## perovskite SmTiO₃
HSE06 hybrid DFT results
remark: 4f levels left out
calculated direct band gap: 1.96 eV

## Au1 Cu3 Te2 (I4₁32, no. 214)
HSE06 hybrid DFT results
calculated band gap Eg: 0.1 eV

## Ge1 Lu2 O5 (C2/c, no. 15)
HSE06 hybrid DFT results
calculated band gap Eg: 5.5 eV

## Ir1 Li1 Pt3 Zn3 (R-3m, no. 166)
r2SCAN meta-GGA results
enthalpy of formation: -0.5 eV/atom

## C1 F35 O1 P7 S1 (P3m1, no. 156)
r2SCAN+rVV10 results
EST (hole): 0.45 eV
hole polaron level depth (ε_pol − E_VBM): 1.09 eV

## F12 P4 Pd1 (I-43m, no. 217)
r2SCAN+rVV10 results
magnetic moment per atom: 0.0 μ_B/atom

## Fe1 Se1 Te1 (P2₁2₁2₁, no. 19)
r2SCAN meta-GGA results
calculated band gap Eg: 0.0 eV

## Ba3 C3 Co1 N3 (P6₃/m, no. 176)
r2SCAN meta-GGA results
average volume per atom: 21 Å^3/atom

## MgZnSe2 (P-4m2)
r2SCAN meta-GGA results
enthalpy of formation: -1.1 eV/atom

## Ge1 Ti1 Y1 (P4/nmm, no. 129)
HSE06 hybrid DFT results
calculated band gap Eg: 0.0 eV

## Ba1 Cu2 O4 (Imma, no. 74)
HSEsol results
calculated band gap Eg: 2.9 eV

## O6 Pa2 Sr1 (P-31m, no. 162)
HSE06 hybrid DFT results
calculated band gap Eg: 5.1 eV

## Ni2 Sc1 Y2 (R-3, no. 148)
r2SCAN meta-GGA results
average volume per atom: 21 Å^3/atom

## Au3 Os1 Pd8 Sn12 (P2/m, no. 10)
r2SCAN meta-GGA results
ρ: 10.24 g/cc
energy above the convex hull of competing phases: 44 meV atom⁻¹
cohesive energy: 4.09 eV/atom
DOS(EF): 0.40 per eV per atom

## Be4 Bi1 Cu2 Ni3 (P4/nmm, no. 129)
r2SCAN meta-GGA results
average volume per atom: 12 Å^3/atom

## zinc silicon arsenide (Pmc2₁, no. 26)
r2SCAN meta-GGA results
calculated band gap Eg: 0.5 eV
experimental value: ZnSiAs2 (I-42d): band gap = 1.7 eV

## Cu2 Mo1 O4 (I4₁/a, no. 88)
r2SCAN+U results
enthalpy of formation: -1.2 eV/atom

## Ca3 Cd1 O5 Sr1 (Immm, no. 71)
HSE06 hybrid DFT results
calculated direct band gap: 2.94 eV

## Pd6 Ta1 Ti1 (P6₃/mmc, no. 194)
r2SCAN meta-GGA results
average volume per atom: 15 Å^3/atom

## Li31 N31 Zr16 (Cm, no. 8), neutral v_N defect
r2SCAN meta-GGA results
ΔM_tot per vacancy: 0.98 μB

## Mg1 O8 Pb2 Sn2 Zn7 (P1, no. 1)
r2SCAN+rVV10 results
average volume per atom: 16 Å^3/atom

## BiCu2SbS4 (Pm)
r2SCAN+D4 results
magnetic moment per atom: 0.0 μ_B/atom

## Mg6Zn5Ga2Sb2O18F2 (I-4)
HSE06 hybrid DFT results
calculated band gap Eg: 3.7 eV

## Pt4 Si1 (P4/nmm, no. 129), (112) surface plane
r2SCAN meta-GGA results
E_vac − EF: 5.4 eV